Simulation summary

InVO3 in R-3 was studied in CHGNet 0.3.0 (machine-learned potential), where its cell volume per atom equals 12.0 Å^3/atom.
Within DFT (PBEsol), ZnRu4La2Ge3 in P-4m2 is found to have a cell volume per atom of 18.2 Å^3/atom.
Within MACE-MPA-0 (machine-learned potential), ordered Ta0.5Nb1.5Ni in Fmm2 is found to have a cell volume per atom of 15.9 Å^3/atom.
orthorhombic OsB2 in Pmmn (at 6 GPa) was studied in PET-OMat-S (machine-learned potential), where its cell volume per atom equals 9.1 Å^3/atom. Experimentally, OsB2 (Pmmn) at ambient pressure has a volume of 9.18 Å³/atom (diffraction).